First-principles data

compound	space group	system	method	remark	result	observed
YIn2BiSeS3	Pm, #6	-	DFT (LDA)	doubtful: the cells may differ in a second way, such as a distortion that only some of them made, so their differences needn't come from the stated change	calculated minimum vertical band gap 0.982 eV	-
MgCu2GeSe4	I-42m, #121	+3% uniaxial strain along [001], other dimensions held	revPBE0	-	calculated minimum vertical band gap 1.773 eV	-
ilmenite-type zinc metatitanate	R-3, #148	+2.25% uniaxial strain along [0001]	hybrid DFT (HSE06)	-	calculated minimum vertical band gap 4.771 eV	unstrained ZnTiO3 (R-3): band gap = 3.1 eV
scheelite-type rubidium pertechnetate	-	-	DFT (PBEsol)	-	calculated minimum vertical band gap 3.576 eV	-
RbLi2AsBr6	R-3, #148	-	GAM	-	calculated minimum vertical band gap 3.242 eV	-
magnesium gallium selenide	P-42m, #111	-	HISS	-	calculated minimum vertical band gap 2.722 eV; Hill shear modulus 23.12 GPa; polycrystalline Young's modulus (Hill) 59.16 GPa; elastic stiffness constant C11 70.14 GPa; elastic stiffness constant C12 49.09 GPa; elastic stiffness constant C13 28.47 GPa	MgGa2Se4 (defect chalcopyrite-like, tetragonal, I-4): band gap = 2.96 eV (powder, 300 K, UV-Vis-NIR diffuse reflectance)
rubidium cadmium trichloride	P63/mmc, #194	-	DD-r2SCANH	-	calculated minimum vertical band gap 6.884 eV	-
ZnGeS2	R3m, #160	on the lattice of ZnGeSe2	hybrid DFT (HSE06)	-	calculated minimum vertical band gap 2.133 eV	-
KLiS	P4/nmm, #129	-	GW (G0W0 from LDA)	-	calculated minimum vertical band gap 4.989 eV	-
ordered In1.5Al0.5Se3	Cm, #8	-	HSE06+D3(BJ)	-	calculated minimum vertical band gap 1.350 eV; m_h* (harmonic average over directions) 0.824 m0	-
LiSrN	P42/mmc, #131	-	GW (G0W0 from r2SCAN)	-	calculated minimum vertical band gap 1.567 eV	-
K3RbBr4	Cmmm	on the lattice of K3RbCl4	DFT (LDA)	-	calculated minimum vertical band gap 4.353 eV	-
ordered Sc0.5Al0.5N	P-4m2, #115	at 2 GPa	TPSS	-	calculated minimum vertical band gap 2.989 eV	-
zinc(II) oxide	-	-1% biaxial strain in the (10-10) plane	DD-PBE0	-	calculated minimum vertical band gap 2.951 eV	unstrained ZnO (P63mc): band gap = 3.3 eV (298 K)
ordered BeSe0.5Te0.5	I-42d, #122	-	hybrid DFT (HSE06)	-	calculated minimum vertical band gap 2.955 eV	-
yttrium oxyselenide	P-3m1, #164	+1.2% biaxial strain in the (0001) plane	DD-RSH-CAM	-	calculated minimum vertical band gap 3.946 eV	-
ordered Ge0.5Si0.5O2	Cc, #9	-	DFT (r2SCAN)	-	calculated minimum vertical band gap 5.305 eV	-
GaBNP	Pmc21	-2.4% uniaxial strain along [100]	hybrid DFT (HSE06)	-	calculated minimum vertical band gap 1.440 eV	-
Cd3Zn2S3Se2	R3m, #160	-	hybrid DFT (HSE06)	-	calculated minimum vertical band gap 2.159 eV	-
Sr5MgO6	C2/m, #12	+3% biaxial strain in the (100) plane, other dimensions held	hybrid DFT (HSE06)	-	calculated minimum vertical band gap 4.596 eV	-
Au2ZnSiTe4	I-4, #82	-	hybrid DFT (HSE06)	-	calculated minimum vertical band gap 0.636 eV	-
KNbO3	Amm2	-	GW (G0W0 from r2SCAN)	-	calculated minimum vertical band gap 4.428 eV	-
InAl2As2Sb	Pm, #6	-	r2SCAN0	-	calculated minimum vertical band gap 1.787 eV	-
Hg6SSe5	P3m1, #156	-	HISS	-	calculated minimum vertical band gap 0.212 eV	-
Ge3TiO8	Pmmm, #47	-	hybrid DFT (HSE06)	-	calculated minimum vertical band gap 3.036 eV	-
CsBaCl3	P4/mbm, #127	on the lattice of CsSrCl3	hybrid DFT (HSE06)	-	calculated minimum vertical band gap 6.553 eV	-
GaAl2BN4	I-4, #82	-3% biaxial strain in the (001) plane	DFT (PBEsol)	-	calculated minimum vertical band gap 3.185 eV	-
HgIn4As4Se	R3m, #160	-	HISS	-	calculated minimum vertical band gap 0.558 eV	-
AgCu2PS4	Pmn21, #31	+2.4% uniaxial strain along [010], other dimensions held	r2SCANh	-	calculated minimum vertical band gap 2.290 eV	-
RbAg2AuS2	C2/m, #12	-0.8% biaxial strain in the (010) plane	hybrid DFT (HSE06)	-	calculated minimum vertical band gap 2.958 eV	-
K2Ca2BiAs	P4mm	+0.75% biaxial strain in the (001) plane	DFT (PBEsol)	-	calculated minimum vertical band gap 1.079 eV	-
double perovskite Sr2AlTaO6	Fm-3m	+3% biaxial strain in the (110) plane, other dimensions held	hybrid DFT (HSE06)	-	calculated minimum vertical band gap 4.991 eV	-